First-principles data

hexagonal LuCuSn (P6$_{3}$mc, No. 186), under biaxial strain of -1.6% in the (10-10) plane
functional: r2SCAN meta-GGA
volume: 20.0 Å³ per atom

L10 CoPt (P4/mmm, No. 123)
functional: EAM (force field)
volume: 12.9 Å³ per atom
experiment: volume 13.34 Å³/atom (diffraction)

rhombohedral GaB$_{4}$N$_{5}$ (R3m, No. 160)
functional: PET-OMat-S (machine-learned potential)
volume: 7.0 Å³ per atom

tetragonal ScCdInC$_{2}$ (P-4m2, No. 115)
functional: DFT (PBEsol)
volume: 17.1 Å³ per atom

monoclinic PdNiTe$_{4}$ (P2/m, No. 10), under biaxial strain of +3% in the (001) plane
functional: PBE+D3(BJ)
volume: 23.6 Å³ per atom

orthorhombic Sn$_{2}$F$_{3}$I (Cmcm, No. 63)
functional: DFT (PBEsol)
volume: 21.7 Å³ per atom
experiment: volume 22.97 Å³/atom (diffraction)

wurtzite InN (P6$_{3}$mc, No. 186)
functional: SCAN
volume: 15.6 Å³ per atom
experiment: volume 15.39 Å³/atom (diffraction)

rhombohedral SiC$_{3}$ (R3m, No. 160), under biaxial strain of +0.75% in the (0001) plane
functional: MEAM (force field)
volume: 7.3 Å³ per atom

orthorhombic Lu$_{3}$CrO$_{6}$ (Cmc2$_{1}$, No. 36)
functional: PBE+U
volume: 12.5 Å³ per atom

LiRuN (P63mc), +0.8% biaxial strain in the (0001) plane
functional: SevenNet-0 (machine-learned potential)
volume: 12.7 Å³ per atom

Ta2NbN3 (P-6m2)
functional: DFT (PBEsol)
volume: 10.6 Å³ per atom

orthorhombic TiNiSi$_{4}$ (Amm2, No. 38), at 4 GPa
functional: DFT (PBE)
volume: 13.1 Å³ per atom

hexagonal Ti$_{6}$ZnSn (P-6m2, No. 187), under biaxial strain of -0.5% in the (11-20) plane
functional: DFT (PBE)
volume: 17.2 Å³ per atom

orthorhombic Th$_{2}$CeO$_{6}$ (Immm, No. 71)
functional: MACE-MPA-0 (machine-learned potential)
volume: 14.4 Å³ per atom

PbCdS2O6 (Pm)
functional: PET-OMAD-S (machine-learned potential)
volume: 13.5 Å³ per atom

tetragonal MgO (P4$_{2}$/mnm, No. 136), +1% [001] uniaxial strain
functional: DFT (PBE)
volume: 12.8 Å³ per atom
experiment: unstrained MgO (Fm-3m): volume 9.33 Å³/atom (298 K, diffraction)

GaNbO4 (Cmmm), +1.5% biaxial strain in the (001) plane
functional: PET-OMat-S+D3(BJ) (machine-learned potential)
volume: 11.5 Å³ per atom
experiment: unstrained GaNbO4 (C2): volume 12.59 Å³/atom (diffraction)

orthorhombic AsSbSeTe$_{2}$ (Imm2, No. 44)
functional: DFT (PBE)
volume: 29.2 Å³ per atom

orthorhombic Re$_{2}$MoO$_{9}$ (Cmmm, No. 65), at 9 GPa
functional: MACE-MPA-0 (machine-learned potential)
volume: 14.5 Å³ per atom

monoclinic W$_{2}$MoS$_{3}$Se$_{3}$ (Cm, No. 8), under biaxial strain of +1.5% in the (001) plane
functional: optB88-vdW
volume: 20.4 Å³ per atom

hexagonal KAu$_{5}$ (P6/mmm, No. 191)
functional: DFT-LDA
volume: 20.1 Å³ per atom
experiment: volume 20.75 Å³/atom (diffraction)

tetragonal ZrTiS$_{4}$ (P-4m2, No. 115), at 2 GPa
functional: DFT (PBEsol)
volume: 18.4 Å³ per atom

MnAuSb (F-43m)
functional: DFT (PBE)
remark: not the ground state
volume: 22.4 Å³ per atom
experiment: volume 21.58 Å³/atom (diffraction)

rhombohedral Sn$_{2}$Si$_{2}$CGe$_{3}$ (R3m, No. 160), under biaxial strain of -3% in the (0001) plane
functional: PET-MAD-S 1.6 (machine-learned potential)
volume: 20.7 Å³ per atom

orthorhombic InNbTe$_{4}$ (Imma, No. 74)
functional: DFT (PBEsol)
volume: 30.1 Å³ per atom

tetragonal Cd$_{2}$ZnSe$_{3}$ (I-4m2, No. 119)
functional: DFT (PBE)
volume: 27.6 Å³ per atom

Mo$_{2}$GaC MAX phase (P6$_{3}$/mmc, No. 194)
functional: DFT (PBEsol)
volume: 13.0 Å³ per atom

BaSrHf2O6 (P4/mmm), (001) in-plane biaxial strain of +1%
functional: DFT (PBE)
volume: 14.9 Å³ per atom

rutile-type IrO$_{2}$, -4.5% [001] uniaxial strain
functional: PET-OMat-S (machine-learned potential)
volume: 10.8 Å³ per atom
experiment: unstrained IrO2 (P42/mnm): volume 10.68 Å³/atom (diffraction)

CdZn3Se4 (P3m1)
functional: DFT (PBEsol)
volume: 23.8 Å³ per atom

hexagonal CrWN$_{2}$ (P-6m2, No. 187)
functional: DFT (PBEsol)
volume: 9.1 Å³ per atom

rhombohedral InGaPSb (R3m, No. 160), at 3 GPa
functional: MACE-MPA-0 (machine-learned potential)
volume: 26.7 Å³ per atom